Simulation summary

| crystal | space group | case | functional | remark | result | experiment |
|---|---|---|---|---|---|---|
| Li2Al2Te3Se | C2 | - | PET-OMAD-S (machine-learned potential) | - | volume 28 Å³/atom | - |
| monoclinic As4Te4SeS | P2/m, no. 10 | - | MACE-MPA-0+D3(BJ) (machine-learned potential) | - | lowest optical phonon at the zone centre (negative if imaginary) 51.34 cm⁻¹ | - |
| rhombohedral ZnAlAsTe | R3m, no. 160 | - | HSE06 | - | calculated smallest direct gap 1.863 eV | - |
| trigonal Pd3MgCu2 | P-3m1, no. 164 | - | r2SCAN | - | formation energy -0.2 eV/atom | - |
| monoclinic SrTiO3 | P21/m, no. 11 | - | r2SCAN | - | static dielectric constant 10 | SrTiO3 (cubic, Pm-3m): static permittivity 310 |
| rhombohedral SnGe4SSe4 | R3m, no. 160 | -3% uniaxial strain along [0001] | LDA | doubtful: it relaxed to a cell whose proportions differ from the given one's by over 8% | volume 21 Å³/atom | - |
| tetragonal Ag2Zn | I4/mmm, no. 139 | +1.2% biaxial strain in the (100) plane | HSE06 | - | calculated band gap 0.0 eV | - |
| triclinic PN2F5 | P1, no. 1 | at 3 GPa | HSE06+D3(BJ) | - | calculated band gap 10.0 eV | - |
| GeSn3O8 | C2/m | - | PET-OMAD-S (machine-learned potential) | without LO-TO splitting | highest zone-center phonon 745 cm-1 | - |
| CuBiTiS4 | Imma | on the lattice of CuBiHfS4 | SOGGA11 | - | density of states within about 0.4 eV of the Fermi level 0.209 states/eV per atom | - |
| tetragonal HfSc3Ta4Ga4 | I4mm, no. 107 | -4.5% uniaxial strain along [100] | SevenNet-0 (machine-learned potential) | - | energy relative to the unstrained cell 0.729 meV/atom; uniaxial stress, positive in tension -1.891 GPa | - |
| orthorhombic MgZn5Te6 | Pmm2, no. 25 | - | PET-OMAD-S+D3(BJ) (machine-learned potential) | - | volume 28 Å³/atom | - |
| rhombohedral Zn2AlBiO6 | R3, no. 146 | - | PBEsol | - | shear modulus (Hill average) 77.51 GPa; Young's modulus (Hill average) 203.2 GPa; elastic constant C11 316.3 GPa; elastic constant C12 144.5 GPa; elastic constant C13 113.6 GPa | - |
| rhombohedral CsRb2BiF6 | R3, no. 146 | - | r2SCAN | - | mean electronic relative permittivity 2.201; long-wavelength refractive index (mean over directions) 1.484; birefringence (extraordinary less ordinary index) -0.014 | - |
| tetragonal Ta2Se | P4/nmm, no. 129 | +2% biaxial strain in the (001) plane | r2SCAN+D3(BJ) | - | lattice constant a 3.431 Å; lattice constant c 9.775 Å; density 12.72 g/cm³; mean distance to the nearest neighbour 2.726 Å; shortest distance from Se to its first shell of neighbours 2.695 Å; longest distance from Se to its first shell of neighbours 2.788 Å | unstrained Ta2Se (P4/nmm): a = 3.375, c = 9.832 Å (diffraction) |
| In3Ga2AlAs6 | C222 | - | PBEsol | - | volume 25 Å³/atom | - |
| monoclinic PtAu2 | C2/m, no. 12 | - | PBEsol | without LO-TO splitting | highest zone-center phonon 168 cm-1 | - |
| hexagonal Mn3Pb | P63/mmc, no. 194 | - | PBEsol+SOC | - | magnetic moment 2.7 μB/atom | - |
| tetragonal Ti3MoWAl | I4/mmm, no. 139 | - | r2SCAN | - | formation energy -0.2 eV/atom | - |
| orthorhombic YBiOS2 | Ima2, no. 46 | - | DSH | - | calculated band gap 2.3 eV | - |
| rhombohedral MgSe | R3m, no. 160 | +2% uniaxial strain along [1-100] | PBEsol | - | volume 26 Å³/atom | - |
| HfW2S2Se4 | P3m1 | - | rVV10 | - | formation energy -0.7 eV/atom | - |
| orthorhombic Rb2Na2HfS4 | C222, no. 21 | - | PBEsol | - | volume 32 Å³/atom | - |
| Ga2BAs3 | P3m1 | - | r2SCAN | - | density 5.266 g/cm³; mean distance to the nearest neighbour 2.262 Å; lattice constant a 3.809 Å; lattice constant c 9.412 Å; mean distance from the B site to its 4 nearest neighbours 2.236 Å | - |
| monoclinic Sb2SSe2 | C2/m, no. 12 | - | r2SCAN+D3(BJ) | - | volume 26 Å³/atom | - |
| pyrophanite (MnTiO3) | R-3, no. 148 | - | r2SCAN | - | largest spin moment on one atom 4.240 μB | ordered moment 4.55 μB (I, for Mn, neutron diffraction) |
| InGa | Cmcm | - | PET-OMAD-S (machine-learned potential) | - | volume 22 Å³/atom | - |
| Na2TiCrSe4 | P2/m | - | PBEsol+DMFT | - | largest lasting moment of a d shell in the paramagnet 3.491 μB; largest instantaneous moment of a d shell 3.673 μB | - |
| In5P3Sb2 | I-4m2 | - | r2SCAN | doubtful: the gap is so narrow that the bands may be inverted | electron effective mass 0.03 m_e | - |
| orthorhombic Cu2ZnSiS4 | Pmn21, no. 31 | at 10 GPa | r2SCAN+D3(BJ)-ATM | - | calculated band gap 2.2 eV | Cu2ZnSiS4 (orthorhombic, wurtzite-derived, Pmn21) at ambient pressure: band gap 3.25 eV |
| trigonal VMoP2 | P-3m1, no. 164 | - | RPA@r2SCAN | - | formation energy -0.7 eV/atom | - |
| AuGaS2 | R-3m | - | LDA | - | volume 19 Å³/atom | - |